crystal; space group; case; theory; remark; εs; observed
LaSeO3F; P-1; -1.5% uniaxial strain along [001]; r2SCAN meta-GGA; -; 8.7; -
CdBe3S2Te2; Pm; -; GGA-PBEsol; -; 9.3; -
MgAl2HfO6; R3, rhombohedral; keeping the MgSc2HfO6 lattice; r2SCAN meta-GGA; -; 26.1; -
Sr2AgAuO4; C2/m, monoclinic; -; r2SCAN meta-GGA; doubtful; 16.1; -
BaSnO3; Cmcm, orthorhombic; -; r2SCAN meta-GGA; -; 21.0; BaSnO3 (perovskite, Pm-3m): static permittivity = 20 (ceramic)
BaZnO2; Cmcm; +2% biaxial strain in the (010) plane, other dimensions held; r2SCAN meta-GGA; -; 19.8; -
Mg2Sn2PAs3; C2; -; GGA-PBEsol; doubtful; 13.8; -
Cd3SnSe4; I-42m; -; r2SCAN meta-GGA; -; 12.9; -
LuBiO3; R-3, rhombohedral; under an applied pressure of 8 GPa; GGA-PBEsol; -; 23.4; -
Y2B2O4SeS; Cm, monoclinic; -; GGA-PBEsol; -; 10.2; -
Sc3In3Al2N8; P2/m; -; r2SCAN meta-GGA; -; 49.6; -
NbIrSn; F-43m; -; GGA-PBEsol; doubtful; 31.8; -
ordered SrTa0.5Nb0.5F7; Pm, monoclinic; -1.5% biaxial strain parallel to (001); GGA-PBEsol; -; 9.3; -
Na2Pb2S3; C2/m, monoclinic; under uniaxial strain of +1.5% in the [001] direction, other dimensions fixed; GGA-PBEsol; -; 39.3; -
LuTaO4; I4_1/a, tetragonal; keeping the LuVO4 lattice; GGA-PBEsol; -; 33.8; unstrained LuTaO4 (M'-type fergusonite, P2/a, P2/c): static permittivity = 16.2 (ceramic, 300 K, infrared reflectivity fit)
ordered Sc0.5In0.25Al0.25N; Pm, monoclinic; -2% strain applied along the [010] axis; r2SCAN meta-GGA; -; 11.9; -
Ba2GaNbO6; Fm-3m, cubic; -; GGA-PBEsol; -; 32.0; -
KLaTi2O6; C2/m, monoclinic; -1% strain applied along the [010] axis; GGA-PBEsol; -; 17.1; -
LiLuSi2O6; R-3, rhombohedral; -; r²SCAN+D3(BJ)-ATM; -; 10.6; -
KLaS2; R-3m, rhombohedral; -; r2SCAN meta-GGA; -; 12.0; -
CaWO4; I4_1/a, tetragonal; ε_biax = +1.5% in the (001) plane, all other strains zero; GGA-PBEsol; -; 11.8; unstrained CaWO4 (I41/a): static permittivity = 10 (ceramic, microwave frequency)
Ac2SeSBr2; P-4m2, tetragonal; +0.5% biaxial strain parallel to (001); r²SCAN+D3(BJ); -; 11.9; -
K2TiTeO6; Fm-3m; on the lattice of K2HfTeO6; LDA+U; doubtful; 75.9; -
InGa6P7; R3m; at 2 GPa; r2SCAN meta-GGA; -; 11.4; -